We ran DFT-r2SCAN on inverse perovskite Sm₃SnN and found that its mean atomic volume is 24 A^3/atom.
We ran DFT-r2SCAN on Na₂BaWO₅ (Ama2) and found that its mean atomic volume is 16 A^3/atom.
When Sr₈RuSi (P4/nmm) is calculated with DFT-r2SCAN, the mean atomic volume is 47 A^3/atom.
When Ba(OH)2·H2O (Pmc21) is calculated with DFT-PBE, the mean atomic volume is 11 A^3/atom.
When pyrite-type MnSe₂ is calculated with r²SCAN+rVV10, the mean atomic volume is 22 A^3/atom. Experiment gives it a volume of 22.02 Å³/atom (diffraction).
We ran DFT-r2SCAN on NbMoSi₂N₅ (R3m) and found that its mean atomic volume is 11 A^3/atom.
When ScZnAl (P6₃mc) is calculated with DFT-r2SCAN, the mean atomic volume is 18 A^3/atom.
We ran DFT-r2SCAN on NaMn₂As₂ (P4mm) and found that its mean atomic volume is 24 A^3/atom.